Computed values

1. LiAgSb2O4 (Pm): SOGGA volume 14.8 Å³ per atom
2. Zr2TiSiO8 (Pm): hybrid DFT (HSE06) volume 12.0 Å³ per atom
3. Pd3Ag2Sn (Cmmm): r²SCAN+SOC volume 16.5 Å³ per atom
4. Hf2Ni (I4/mcm): PET-OMat-S (machine-learned potential) volume 17.8 Å³ per atom [lab value: volume = 17.95 Å³/atom (diffraction)]